DFT results

HSE06 gives a Cl-on-O substitution adjacent to an Al vacancy (ClO–VAl) in alpha-aluminium oxide (remark: Cl_O–v_Al(+3) can rearrange into a lower defect; Cl_O–v_Al can rearrange into a lower defect; shallow levels aren't counted) an upper limit of the stable charge-state range of 3 e.

HSE06 gives a C-on-O substitution (CO) in powellite (calcium molybdate) (remark: further charges may be stable) a (+4/+3) transition level above the valence band of 2.36 eV, a (+4/+3) transition level below the conduction band of 2.70 eV, a (+3/+2) triple donor level above the valence band of 2.52 eV, a (+3/+2) triple donor level below the conduction band of 2.54 eV, a (+2/+1) double donor level above the valence band of 3.09 eV and a (+2/+1) double donor level below the conduction band of 1.97 eV.

r2SCAN with HSE06 band edges predicts that a Ce-on-Zn substitution (CeZn) in orthorhombic Mg$_2$ZnO$_3$ [Cmc2$_1$, #36] (Δμ at the growth limit of lowest defect ΔH$_f$) (remark: further charges may be stable) has a defect formation energy E^f for a mid-gap Fermi level of 1.01 eV.

PBE0 gives a La-on-Zr substitution adjacent to a N-on-O substitution (LaZr–NO) in baddeleyite (zirconium oxide) a complex binding energy for La$_{\mathrm{Zr}}$′ + N$_{\mathrm{O}}^{••••}$ → (La$_{\mathrm{Zr}}$–N$_{\mathrm{O}}$)$^{•••}$ (energy released on pairing) of 1.09 eV, a complex binding energy for La$_{\mathrm{Zr}}$′ + N$_{\mathrm{O}}^{••}$ → (La$_{\mathrm{Zr}}$–N$_{\mathrm{O}}$)$^{•}$ (energy released on pairing) of 0.81 eV, a complex binding energy for La$_{\mathrm{Zr}}$′ + N$_{\mathrm{O}}^{•}$ → (La$_{\mathrm{Zr}}$–N$_{\mathrm{O}}$)$^{×}$ (energy released on pairing) of 0.70 eV and a complex binding energy for La$_{\mathrm{Zr}}$′ + N$_{\mathrm{O}}$′ → (La$_{\mathrm{Zr}}$–N$_{\mathrm{O}}$)′′ (energy released on pairing) of -0.37 eV.

HSE06 predicts that β-aluminium titanate(011) [Cmcm, #63] (top layer O, then TiO, from the bulk band edges) has a VBM depth below vacuum of 7.85 eV.

r2SCAN predicts that trigonal La$_2$Pd$_3$AuSn$_2$(0001) [P3m1, #156] (top layer a half layer of Au, then La and, on the other side, top layer a half layer of Au, then Sn) has an average surface energy of 1.01 J m⁻² and a half the trace of the mean surface stress tensor (tensile positive) of 1.1 N/m.

r2SCAN+rVV10 gives rhombohedral Ba$_8$Rh$_3$Pt [R$\bar{3}$m, #166] an exfoliation energy normalised by in-plane area of 27.3 meV/Å², a layer exfoliation energy (ΔE$_{exf}$) of 161 meV atom⁻¹, a single-layer electronic density of states at the Fermi energy of 0.55 per eV per atom, a monolayer WF of 2.26 eV and a layer thickness between outermost atomic planes of 3.22 Å.

r2SCAN predicts that tetragonal spinel copper(II) chromite(110) (top layer 2 O, then 2 Cr and, on the other side, top layer Cu, then 2 O) has an average surface energy of 1.53 J m⁻² and a half the trace of the mean surface stress tensor (tensile positive) of -1.5 N/m.

HSE06 gives an O-on-As substitution (OAs) in tetragonal ordered MgSn$_{0.5}$Si$_{0.5}$As$_2$ [I$\bar{4}$, #82] a (+1/0) donor level above the valence band of 0.70 eV, a (+1/0) donor level below the conduction band of 1.19 eV, a (0/-1) acceptor level above the valence band of 0.88 eV and a (0/-1) acceptor level below the conduction band of 1.01 eV.

r2SCAN with HSE06 band edges gives a native O interstitial (O$_{\mathrm{i}}$) in trigonal SrBi$_2$O$_6$ [P$\bar{3}$1m, #162] (at the chemical potentials of the host's decomposition phases) a charge-state +3 formation energy (E$_F$ at the VB maximum) of -2.12 eV, a charge-state +2 formation energy (E$_F$ at the VB maximum) of -1.39 eV, a charge-state +1 formation energy (E$_F$ at the VB maximum) of -0.42 eV, a charge-state 0 formation energy (E$_F$ at the VB maximum) of 1.38 eV and a charge-state -1 formation energy (E$_F$ at the VB maximum) of 4.91 eV.

r2SCAN+rVV10 gives orthorhombic tantalum iridium telluride [Pmn2$_1$, #31] a calculated bandgap energy of 0.00 eV.

HSE06 gives the (110) facet of sphalerite (zinc(II) sulfide) (top layer ZnS, then ZnS, from the bulk band edges) an electron affinity of 3.38 eV. Experiment gives it an electron affinity of 3.8 eV ((110) face, photoemission ionisation energy minus band gap).

HSE06 gives a Cu-on-Ga substitution adjacent to a N-on-As substitution (CuGa–NAs) in ZB gallium(III) arsenide a complex binding energy for p-type limit, E$_F$ = E$_v$ (energy released on pairing) of 0.17 eV, a complex binding energy for E$_F$ = E$_v$ + E$_g$/2 (energy released on pairing) of 0.27 eV, a complex binding energy for n-type limit, E$_F$ = E$_c$ (energy released on pairing) of 0.27 eV and a complex binding energy for neutral pair from neutral constituents (energy released on pairing) of 0.17 eV.

HSE06 predicts that a B-on-Si substitution adjacent to Si on the N site (BSi–SiN) in β-silicon nitride (remark: B_Si–Si_N can rearrange into a lower defect) has a complex binding energy for p-type limit, E$_F$ = E$_v$ (energy released on pairing) of 3.90 eV.

r2SCAN predicts that monoclinic Sc$_3$SiSe$_2$(110) [C2/c, #15] (top layer Se, then Sc) has a WF of 4.01 eV.

r2SCAN gives a single barium impurity atom in cubic CoNi$_3$Si$_8$ [Pm$\bar{3}$m, #221] (remark: it replaces Si) a solution energy at the solubility limit of 7.37 eV and a volume change of 29.3 Å³ per solute atom.